Computed values

Calculations on Ir2PtNiAl2 [P4mm] (on the lattice of Co2PtNiAl2) with r²SCAN yield a calculated E_gap of 0.00 eV. Calculations on ZnVF6 [R-3m] with PBEsol+DMFT yield a highest long-lived on-site d-electron moment in the paramagnetic (PM) phase of 1.020 Bohr magnetons and a largest instantaneous d-shell magnetic moment of 1.421 Bohr magnetons. With DFT-LDA, we obtain for TiCu2Ga [P4/mmm] a polycrystalline longitudinal sound velocity of 5.348 km/s, a transverse sound velocity v_t of the polycrystalline aggregate of 2.539 km/s and a Debye temperature from elastic constants of 361.3 K. Calculations on CoRhSi4 [P4/mmm] with HSEsol yield a D(E) averaged from about 0.4 eV below to about 0.4 eV above E_F of 0.174 states/eV per atom. Calculations on LuSbSe [I4/mmm] with MACE-MPA-0 (machine-learned potential) yield a lowest zone-centre optic mode frequency (negative when imaginary) of 30.82 cm^-1. Calculations on Au4Si [I-42m] (-4.5% uniaxial strain along [110]) with r²SCAN yield an average volume per atom of 17.9 Å3/atom. Calculations on LiCaBN2 [I-4m2] with sX-LDA yield a calculated E_gap of 2.82 eV. With GGA-PBEsol, we obtain for CoPdSn2 [P-3m1] (in the CoCuSn2 lattice) an electron-phonon resistivity at 300 K of 7.9 μΩ cm. With r²SCAN, we obtain for Ti2Cr [Cmcm] (uniaxially strained by +1.2% along [010]) a D(E) averaged from about 0.2 eV below to about 0.2 eV above E_F of 1.350 states/eV per atom, an energy difference ΔE with respect to the unstrained lattice of 1.020 meV per atom and a uniaxial normal stress (compression negative) of 1.518 GPa. With MACE-MPA-0 (machine-learned potential), we obtain for AsP3 [R3] an average volume per atom of 20.4 Å3/atom. With r²SCAN, we obtain for Ba3SrCa4Sn4 [Pm] an E_f of -0.82 eV/atom. With PET-MAD-S 1.6 (machine-learned potential), we obtain for AgInCl4 [I-4] (at 3 GPa) a lowest zone-centre optic mode frequency (negative when imaginary) of 38.09 cm^-1. With GGA-PBEsol, we obtain for WV2C2 [R-3m] a c33 of 440.2 GPa, a c44 of 110.7 GPa, a ν_VRH of 0.277, a polycrystalline longitudinal sound velocity of 6.825 km/s, a transverse sound velocity v_t of the polycrystalline aggregate of 3.789 km/s and a Debye temperature from elastic constants of 572.9 K. Calculations on CaZn2GaAl [C2] with BEEF-vdW yield an average volume per atom of 19.8 Å3/atom. With PET-OMat-S (machine-learned potential), we obtain for Cu3In2ScO6 [C2/m] a bulk elastic modulus of 123 GPa. With r²SCAN, we obtain for AlGa3P4 [P3m1] a lowest zone-centre optic mode frequency (negative when imaginary) of 67.93 cm^-1. With GGA-PBEsol, we obtain for GeTiO4 [C2221] an average volume per atom of 20.8 Å3/atom. As measured, LuBO3 (R-3c) has a volume of 11.31 Å³/atom (diffraction). With DFT-LDA, we obtain for calcite lutetium borate [R-3c] an average volume per atom of 10.9 Å3/atom. With DFT-LDA, we obtain for Sr2TeH2 [I4/mmm] a calculated minimum direct band gap of 1.737 eV. With PET-MAD-S 1.6 (machine-learned potential), we obtain for Hf3MoIr2 [Cmmm] a lowest zone-centre optic mode frequency (negative when imaginary) of 84.42 cm^-1. Calculations on NaK2P [Fm-3m] with r²SCAN yield an average volume per atom of 29.5 Å3/atom. Calculations on Mg2STe [R3m] (shear strain of +1.5% between the [1-100] and [0001] directions) with r²SCAN yield an energy difference ΔE with respect to the unstrained lattice of 0.254 meV per atom and a shear stress of 0.196 GPa. Calculations on CsNa2As [R3m] with HSE (remark: doubtful: it includes the strain energy of another functional's geometry) yield an E_f of -0.41 eV/atom. With HISS+SOC, we obtain for Sc4GaAs5 [Imm2] an average volume per atom of 27.2 Å3/atom. With HISS, we obtain for chalcopyrite cadmium silicon arsenide an average volume per atom of 23.6 Å3/atom. With BLYP, we obtain for Ti3NbAl2Ru6 [C2/m] a D(E) averaged from about 0.4 eV below to about 0.4 eV above E_F of 0.348 states/eV per atom. With rMS-RPBEl, we obtain for ZrV2S3Se3 [P3m1] a net magnetic moment μ of 0.23 μB per atom. With PET-MAD-S 1.6 (machine-learned potential), we obtain for Sr2Ca2Bi2S [I4/mmm] (uniaxially strained by -4.5% along [001]) (remark: without LO-TO splitting) a highest optical phonon frequency at Γ of 369 cm^-1. Calculations on FeRh2In [P4/mmm] (external pressure of 3 GPa) with GGA-PBEsol yield a D(E) averaged from about 0.2 eV below to about 0.2 eV above E_F of 0.839 states/eV per atom, an average v_F of 2.277 10⁵ m/s, a DOS spin polarization near E_F of -71.32 % and a largest single-site spin moment (m_max) of 3.217 Bohr magnetons. With GGA-PBEsol, we obtain for RbAgHfF6 [P312] an average volume per atom of 20.0 Å3/atom. Calculations on PdAu2Zn2 [R-3m] (-1.5% (0001) biaxial strain, out-of-plane dimension fixed) with r²SCAN yield a D(E) averaged from about 0.2 eV below to about 0.2 eV above E_F of 0.201 states/eV per atom, an energy difference ΔE with respect to the unstrained lattice of 8.325 meV per atom and a ⟨σ_∥⟩ (tension positive) of -6.000 GPa. Calculations on ZnZrIrNi [F-43m] (on the lattice of MgZrIrNi) with HSE yield a D(E) averaged from about 0.2 eV below to about 0.2 eV above E_F of 0.287 states/eV per atom.